Computed values

L12 GeNi₃, at p = 8 GPa by SCAN → calculated band gap Eg 0.0 eV
orthorhombic AlAuPtRu in No. 47, at p = 9 GPa by r2SCAN → calculated band gap Eg 0.0 eV
orthorhombic ordered NiGe₀.₅Si₀.₅ in No. 31, [100] axis strained uniaxially by -3.6% by PBE → calculated band gap Eg 0.0 eV
ZrNb2N3 in C2/m by PBE → calculated band gap Eg 0.0 eV
tetragonal LaLiO₆Ti₂ in No. 121, at p = 6 GPa by PBEsol0 → calculated band gap Eg 4.4 eV
cubic O₃SrTi, ε_biax = -3.6% in the (110) plane by revPBE → calculated band gap Eg 1.7 eV; vs experimental value: unstrained O3SrTi (Pm-3m): band gap = 3.2 eV (298 K)
monoclinic Co₂O₃Zn in No. 12, ↑↓↑↓ spin stacking of (010) planes by PBE → calculated band gap Eg 0.0 eV
tetragonal Ge₂Si₂VW in No. 123, ε_biax = -2% in the (001) plane by LDA → calculated band gap Eg 0.0 eV
orthorhombic O₂PbSn in No. 51 by LDA → calculated band gap Eg 0.4 eV
C15 MgZn₂ by MS2 → calculated band gap Eg 0.0 eV; vs experimental value: MgZn2 (phase not stated): band gap = 0 eV (metallic, no gap)
TiOHCl in Pmm2 by PBEsol → calculated band gap Eg 0.0 eV
monoclinic ordered Sn₀.₅Ge₁.₅SiN₄ in No. 6, [100] axis strained uniaxially by +1.6% by mBJ → calculated band gap Eg 3.4 eV
monoclinic CdCu₂O₄Sn in No. 12, ε_biax = -2% in the (001) plane by HSE03 → calculated band gap Eg 1.4 eV
defect chalcopyrite Ga₂HgTe₄ by HSE06@PBE → calculated band gap Eg 1.4 eV
wurtzite AlAs in No. 186 by HSEsol → calculated band gap Eg 2.4 eV; vs experimental value: AlAs (F-43m): band gap = 2.17 eV (298 K)
tetragonal O₃PbTi in No. 140 by B3LYP → calculated band gap Eg 3.0 eV
tetragonal Al₂CoNi in No. 123 by SCAN → calculated band gap Eg 0.0 eV
tetragonal MgSSnTe in No. 123 by PBE → calculated band gap Eg 0.0 eV
PbFCl-type ClFSr by PBE → calculated band gap Eg 5.9 eV
trigonal NiPd₅Te₆ in No. 164, [0001] axis strained uniaxially by -0.75% by WC → calculated band gap Eg 0.0 eV
monoclinic MnNa₂O₃ in No. 12 by r2SCAN (remark: not the ground state) → calculated band gap Eg 2.0 eV
trigonal ordered Hf₀.₅Ti₀.₅Se₂ in No. 164 by LDA → calculated band gap Eg 0.0 eV
beta-CdH₂O₂, [112̄0] axis strained uniaxially by +3% by HSE06@PBE → calculated band gap Eg 3.2 eV; vs experimental value: CdH2O2 (P-3m1): band gap = 4.45 eV (nanostructure, 40 nm, optical absorption)
orthorhombic Bi₂O₃ in No. 43 by PBE → calculated band gap Eg 1.6 eV; vs experimental value: Bi2O3 (phase not stated): band gap = 2.8 eV (n-type)